DFT results

According to r2SCAN+rVV10+SOC, Cu1 Ni1 Sn1 (space group Imma, no. 74) (at 4.5 GPa) has a DOS near EF (about ±0.2 eV) of 0.525 states/eV per atom.
At the GFN1-xTB (tight binding) level, Al8P4As3Sb (space group P3m1) shows a cell volume per atom of 21.9 Å³/atom.
At the r2SCAN level, Pb3SnTe4 (space group C2/m) (-0.5% biaxial strain in the (001) plane) shows a cell volume per atom of 34.0 Å³/atom.
According to SevenNet-0 (machine-learned potential), chalcopyrite zinc germanium arsenide (+3% equibiaxial strain in (100), other strain components zero) has a strain energy Es of 15.34 meV atom⁻¹ and a half-trace of the in-plane stress tensor (compression negative) of 3.269 GPa.
At the rVV10 level, C12H11Cl3CoN6 (space group P-1) (at 1 GPa) shows a magnetic moment per atom of 0.09 Bohr magnetons per atom.
At the r2SCAN+D3(BJ) level, Bi8Te3 (space group R-3m) shows a cell volume per atom of 35.1 Å³/atom.
According to MS2, TaNb2Ni2Al7 (space group Cm) (+3% uniaxial strain along [010]) has a DOS near EF (about ±0.4 eV) of 0.607 states/eV per atom.
According to PBEsol, PdNi3Ge2 (space group P4mm) has a cell volume per atom of 12.7 Å³/atom.
At the LAK level, Ba1 O12 Sr3 Ti4 (space group Amm2, no. 38) (remark: doubtful) shows an orientationally averaged effective hole mass (harmonic average) of 1.204 m_e.
According to LDA, ZrMoS2Te2 (space group P-6m2) has a DOS near EF (about ±0.2 eV) of 0.503 states/eV per atom.
At the DD-RSH-CAM level, Ge1 Hf2 O8 Si1 (space group P2/m, no. 10) (in the unit cell of Hf2SnSiO8) shows a theoretical band gap Eg of 4.33 eV.
At the r2SCAN+rVV10 level, Cr1 Nb7 (space group I4/mmm, no. 139) shows a theoretical band gap Eg of 0.00 eV.
At the vdW-DF2 level, Mg2AgH5 (space group Cmcm) shows an electron effective mass m* of 0.69 m_e.
At the LDA+U level, Cs1 K2 Mn1 O4 (space group I-42m, no. 121) shows an electron effective mass m* of 2.14 m_e.
According to BEEF-vdW, TlInAl2Po4 (space group I422) (remark: doubtful: the gap is so narrow that the bands may be crossed or inverted) has a theoretical band gap Eg of 0.03 eV.
According to r2SCAN, Cu5 Ir1 (space group Cmmm, no. 65) has a DOS near EF (about ±0.2 eV) of 0.469 states/eV per atom.
At the PBEsol level, Al1 As2 In1 (space group P3m1, no. 156) (remark: without LO-TO splitting) shows a top zone-centre optical mode of 342 cm^-1.
According to GFN1-xTB (tight binding), Cu1 Pt7 (space group Fm-3m, no. 225) has a cell volume per atom of 16.8 Å³/atom. When it is measured, the volume is 14.77 Å³/atom (diffraction).
At the r2SCAN+D3(BJ) level, C9H5N (space group P-1, no. 2) (at 2 GPa) shows a d_max from N to its first coordination shell of 1.335 angstrom and a volume change of -12.27 %.
According to HSE06, RhNi2Cu2Al5 (space group P4mm) (+0.5% biaxial strain in the (001) plane) has a DOS near EF (about ±0.2 eV) of 0.250 states/eV per atom.
According to r2SCAN+rVV10, Sb2 Sn2 Te5 (space group P-3m1, no. 164) has a formation energy of -0.20 eV/atom.
According to HSE06+D3, C6Al2Cl10N2S4 (space group P-1) (+1% uniaxial strain along [001]) has a theoretical smallest direct gap of 1.521 eV.
At the PBEsol level, L12 Pt3Ag (space group Pm-3m, no. 221) (under uniaxial strain of +0.75% in the [111] direction) (remark: doubtful) shows a DOS near EF (about ±0.2 eV) of 0.918 states/eV per atom.
According to PET-OMat-S (machine-learned potential), magnesium cobaltite (MgCo2O4) (space group Fd-3m, no. 227) has an aggregate compressional wave velocity VP of 7.417 km/s, an isotropic aggregate VS of 3.721 km/s and a Debye temperature from elastic wave velocities of 583.4 K.